First-principles data

chalcopyrite BeSiN2 in I-42d by LDA -> computed smallest direct gap 3.473 eV
MgPt5 in Cmmm by optB88-vdW -> density of states within about 0.2 eV of the Fermi level 0.853 states/eV per atom
FePd2Cu in P4/mmm, [001] axis strained uniaxially by +1.5% by optPBE-vdW -> magnetic moment 0.87 μB/atom
zinc-blende SiC, under +1.5% shear between [110] and [001] by LDA -> computed smallest direct gap 4.415 eV [observed: unstrained SiC (cubic, F-43m): smallest direct gap 6.0 eV (300 K)]
NiSn2 in Fm-3m by PET-OMat-S (machine-learned potential) (remark: without LO-TO splitting) -> highest zone-center phonon 147 cm-1
Na2HgSiS4 in I-42m, -4.5% uniaxial strain along [110], other dimensions held by HISS -> computed band gap 2.95 eV
WMo3Te8 in Imm2 by HSE06 -> computed band gap 1.20 eV
Mn3Pd2 in P4/mmm by r2SCAN (remark: not the ground state; doubtful: it relaxed to a cell whose proportions differ from the given one's by over 8%) -> elastic constant C13 101.1 GPa, elastic constant C33 166.9 GPa, elastic constant C44 78.54 GPa, largest spin moment on one atom 4.236 μB, Poisson's ratio (Hill average) 0.345, longitudinal speed of sound in a polycrystal 4.692 km/s
NiAs-type TiS, [1-100] axis strained uniaxially by -3.6% by PBEsol -> lowest optical phonon at the zone centre (negative if imaginary) 252.6 cm⁻¹
InAlP2 in I-42d, biaxially strained by -3% in the (001) plane by r2SCAN -> lowest optical phonon at the zone centre (negative if imaginary) 82.33 cm⁻¹
NiAs-type RhBi in P6_3/mmc by PET-OMAD-S (machine-learned potential) -> volume 20.6 Å³/atom [observed: volume 20.55 Å³/atom (diffraction)]
Mg2NbAg3 in P4/mmm by HSE06 -> formation energy 0.02 eV/atom